Computed values

Experimentally, Te2Zr (P-3m1) has a formation enthalpy of -294.1 kJ/mol (powder, 298.15 K, fluorine combustion calorimetry). We ran r2SCAN+D4 on CdI2-type Te<sub>2</sub>Zr and found that its ΔE<sub>f</sub> is -1.06 eV/atom.